Computed values

When Cs₂KAlAs₂ in Pccm is calculated with HSE06, the calculated band gap is 1.5 eV.
When strontium difluoride in P-62m is calculated with r2SCAN+rVV10, the calculated band gap is 7.7 eV.
When KCu4S4 in I4/mmm is calculated with r2SCAN, the calculated band gap is 0.0 eV.
When SrEuSiO₄ in P-3m1 is calculated with r2SCAN+rVV10, the calculated band gap is 0.7 eV.
We ran r2SCAN+rVV10 on vacancy-ordered double perovskite cesium hexachlorozirconate and found that its calculated band gap is 4.0 eV. Experimentally, Cs2ZrCl6 (Fm-3m) has an optical gap of 4.77 eV (nanostructure, UV-visible absorption onset).
When Sc₃Zr₃N₂S₄ in R3m is calculated with r2SCAN, the calculated band gap is 0.0 eV.
We ran r2SCAN+D3 on Ca(OH)Cl·5H₂O in P1 and found that its calculated band gap is 5.4 eV.
We ran HSE06 on HoOCl in R-3m (remark: 4f levels left out) and found that its calculated band gap is 5.9 eV.
When KAs4O6Cl in P6/mmm is calculated with DD-r2SCANH with spin-orbit coupling, the calculated band gap is 5.9 eV.
When FeP₂O₆ in I4₁22 is calculated with r2SCAN+U, the calculated band gap is 3.6 eV.
When iron monotelluride in Cmme is calculated with HSE06, the calculated band gap is 1.1 eV.
When KIn₃Br₄ in Pm-3m is calculated with HSE06, the calculated band gap is 1.6 eV.
When Li₂Th₃P₄ in R-3m is calculated with r2SCAN+rVV10, the calculated band gap is 0.0 eV.
We ran HSE06 on K₂Ti(BO₃)₂ in R-3m and found that its calculated band gap is 3.6 eV.
When AcSCl in Pca2₁ is calculated with HSE06, the calculated band gap is 4.3 eV.
We ran PBE on ScTaFe4 in P-3m1 and found that its calculated band gap is 0.0 eV.